Ce<sub>2</sub>HfO<sub>6</sub> [P-3m1] by PBEsol → atomic volume 12.2 Å3/atom
α-PbO2-type SnO<sub>2</sub>, at 6 GPa by PBE → calculated lowest direct band-gap energy E<sub>dir</sub> 1.336 eV [experiment: SnO2 (Pbcn): band gap = 3.74 eV (film, optical transmission)]
HfNb<sub>2</sub>MoN<sub>4</sub> [P2/m] by PBEsol → atomic volume 10.6 Å3/atom
TiAs [Fm-3m] by LDA → elastic tensor component C<sub>44</sub> 44.27 GPa, Hill-averaged Poisson ratio 0.273, polycrystalline P-wave velocity 6.137 km s⁻¹, v<sub>t</sub> (polycrystal) 3.429 km s⁻¹, θ<sub>D</sub> from elastic constants 447.3 K